DFT results

We ran revPBE+D3 on monoclinic cupric fluoride (remark: in its own antiferromagnetic order) and found that its net spin moment is 0.00 μB/atom.
We ran PBE0 on Yb2Ti2O7 in Fd-3m and found that its net spin moment is 0.18 μB/atom.
We ran vdW-DF3-opt2 on Sr in Fm-3m and found that its net spin moment is 0.00 μB/atom.
When A15 V₃Sn is calculated with optB86b-vdW, the net spin moment is 0.00 μB/atom.
When NiSO4·H2O in C2/c is calculated with PBE0 (remark: in its own antiferromagnetic order), the net spin moment is 0.00 μB/atom.
We ran optB88-vdW on ferroselite (iron diselenide) and found that its net spin moment is 0.00 μB/atom.
When BaGd₂ZnO₅ in Pnma, No. 62 is calculated with PBE0 (remark: in its own antiferromagnetic order), the net spin moment is 0.00 μB/atom.
As measured, FePt (P4/mmm) has a net moment of 1.7 μB/atom. We ran LDA on L10 iron platinum in P4/mmm, No. 123 (remark: in its own antiferromagnetic order) and found that its net spin moment is 0.00 μB/atom.